{"compound": "BiOF", "space_group": "R-3m", "system": "at 3 GPa", "method": "PET-MAD-S 1.6 (machine-learned potential)", "V/N [Å³ per atom]": 14.9, "observed": "BiOF (P4/nmm) at ambient pressure: volume = 14.66 Å³/atom (diffraction)"}
{"compound": "PuSe2 (plutonium diselenide)", "space_group": "P4/nmm", "method": "DFT-PBEsol", "V/N [Å³ per atom]": 21.9}
{"compound": "Hf2FeIr3 intermetallic", "space_group": "Cmmm", "method": "PBEsol+DMFT", "long-time d-shell moment in the paramagnet (maximum over sites) [μB]": 1.866, "max. d-shell μ_inst [μB]": 2.342}
{"compound": "Pb2Ge3C", "space_group": "Cm", "system": "at 4 GPa", "method": "DFT-PBEsol", "calculated band gap [eV]": 0.00}
{"compound": "Sc2TiO (scandium titanium oxide)", "space_group": "P63/mmc", "system": "-1% biaxial strain in the (0001) plane", "method": "PBEsol+DMFT", "long-time d-shell moment in the paramagnet (maximum over sites) [μB]": 0.203, "max. d-shell μ_inst [μB]": 1.679, "m*/m_band": 1.105}
{"compound": "Hf3ScBi2", "space_group": "P-4m2", "method": "PET-OMat-S (machine-learned potential)", "C11 [GPa]": 111.1, "C12 [GPa]": 86.16, "C13 [GPa]": 41.14, "C33 [GPa]": 208.3, "C44 [GPa]": -43.33}
{"compound": "H-type lanthanum pyrosilicate", "system": "+0.8% uniaxial strain along [010]", "method": "DFT (r2SCAN)", "E_strain [meV per atom]": 0.393, "uniaxial stress (tension positive) [GPa]": 1.176}
{"compound": "CaPb3Ge2O8", "space_group": "C2", "system": "-0.5% uniaxial strain along [010]", "method": "PET-OMat-S (machine-learned potential)", "V/N [Å³ per atom]": 16.2}
{"compound": "Ti7Sn4", "space_group": "R-3m", "method": "hybrid DFT (HSE06)", "remark": "doubtful: it includes the strain energy of another functional's geometry", "ΔH_f [eV per atom]": -0.34}
{"compound": "Pb2Lu2O5 (lead lutetium oxide)", "space_group": "P4/mmm", "method": "hybrid DFT (HSE06)", "V/N [Å³ per atom]": 16.4}
{"compound": "Rh5Fe intermetallic", "space_group": "P4/mmm", "system": "at 5 GPa", "method": "DFT-PBEsol", "remark": "not the ground state", "net magnetization [μ_B/atom]": 0.38}
{"compound": "Y4AlSiNO8", "space_group": "P21/c", "method": "MACE-MPA-0 (machine-learned potential)", "Voigt–Reuss–Hill shear modulus [GPa]": 63.66, "Young's modulus (Voigt–Reuss–Hill average) [GPa]": 164.5, "Poisson's ratio (Hill)": 0.292, "polycrystalline longitudinal elastic wave velocity v_l [km/s]": 6.998, "transverse sound velocity v_t of the polycrystalline aggregate [km/s]": 3.795, "elastic Debye temperature θ_D [K]": 525.0}
{"compound": "MgSiO3", "space_group": "P21/c", "system": "+3% biaxial strain in the (100) plane, other dimensions held", "method": "DFT (LDA)", "effective mass of electrons [m_e]": 0.43}
{"compound": "WSnTe4 (tungsten tin telluride)", "space_group": "Cm", "method": "rVV10", "calculated band gap [eV]": 0.00}
{"compound": "Sc4GeSe3", "space_group": "P2/c", "system": "-3% biaxial strain in the (001) plane, other dimensions held", "method": "PET-MAD-S 1.6 (machine-learned potential)", "E_strain [meV per atom]": 22.17, "average in-plane stress (tensile positive) [GPa]": -6.038}
{"compound": "Co2Pt5Ni3", "space_group": "C2/m", "system": "+1.6% biaxial strain in the (001) plane, other dimensions held", "method": "DFT (r2SCAN)", "calculated band gap [eV]": 0.00}
{"compound": "defect zinc-blende Si3P4", "method": "DFT (r2SCAN)", "C44 [GPa]": 78.20, "Poisson's ratio (Hill)": 0.188, "polycrystalline longitudinal elastic wave velocity v_l [km/s]": 7.852, "transverse sound velocity v_t of the polycrystalline aggregate [km/s]": 4.868, "elastic Debye temperature θ_D [K]": 602.1}
{"compound": "CaLaPt2Si4 (calcium lanthanum platinum silicide)", "space_group": "Amm2", "method": "PET-OMat-S (machine-learned potential)", "remark": "without LO-TO splitting", "top zone-centre optical mode [cm-1]": 372}
{"compound": "MnPd2Pt9 intermetallic", "space_group": "P4/mmm", "method": "hybrid DFT (HSE06)", "remark": "doubtful", "V/N [Å³ per atom]": 15.1}
{"compound": "Rh3Zn2Sb (rhodium zinc antimonide)", "space_group": "P-3m1", "system": "-2.4% uniaxial strain along [11-20]", "method": "PET-MAD-S 1.6 (machine-learned potential)", "V/N [Å³ per atom]": 14.4}
{"compound": "Au2BiScSe4", "space_group": "Amm2", "method": "WC", "V/N [Å³ per atom]": 26.9}
{"compound": "HfPd2In intermetallic", "space_group": "P4/mmm", "system": "+0.75% uniaxial strain along [100]", "method": "DFT (r2SCAN)", "minimum optical phonon frequency ω_min at the Γ point (imaginary modes negative) [cm-1]": 83.47}
{"compound": "Sr2CoH5", "space_group": "I4mm", "method": "DFT (LDA)", "V/N [Å³ per atom]": 12.0}
{"compound": "Co6AlGaSi4", "space_group": "P6/mmm", "method": "DFT-PBEsol", "remark": "without LO-TO splitting", "top zone-centre optical mode [cm-1]": 498}
{"compound": "La2Mn3ZnSi4 (lanthanum manganese zinc silicide)", "space_group": "P-4m2", "method": "SevenNet-l3i5 (machine-learned potential)", "ΔH_f [eV per atom]": -0.52}
{"compound": "Ca2PdAu3In2 intermetallic", "space_group": "P3m1", "system": "at 4 GPa", "method": "r2SCAN+SOC", "V/N [Å³ per atom]": 20.7}
{"compound": "CaYSe2 (calcium yttrium selenide)", "space_group": "R-3m", "method": "PET-OMat-S (machine-learned potential)", "V/N [Å³ per atom]": 25.0}
{"compound": "ScAsO3", "space_group": "R3m", "method": "MACE-MPA-0 (machine-learned potential)", "remark": "without LO-TO splitting", "top zone-centre optical mode [cm-1]": 696}
{"compound": "Al3In3P2Bi3Sb", "space_group": "Pmm2", "method": "OFR2", "V/N [Å³ per atom]": 29.6}
{"compound": "Zr4S5Te3", "space_group": "Pm", "method": "r2SCAN+rVV10", "density of states within about 0.4 eV of the Fermi energy [states/eV per atom]": 0.152}
{"compound": "NaLiAuF6 (sodium lithium gold fluoride)", "space_group": "P-31c", "method": "DFT-PBEsol", "V/N [Å³ per atom]": 13.4}
{"compound": "C6H6N2O2", "space_group": "Pna21", "system": "at 2 GPa", "method": "HSE06+D3", "unit-cell edge length a [Å]": 13.49, "unit cell dimension b [Å]": 11.35, "c [Å]": 3.484, "crystallographic density D_x [g/cc]": 1.720, "average distance from each atom to its closest neighbor [Å]": 1.135, "distance from nitrogen to the closest atom in its first coordination shell [Å]": 1.016, "observed": "C6H6N2O2 (Pna21): a = 13.467, b = 11.722, c = 3.737 Å (100 K, diffraction, on the paper's own axes)"}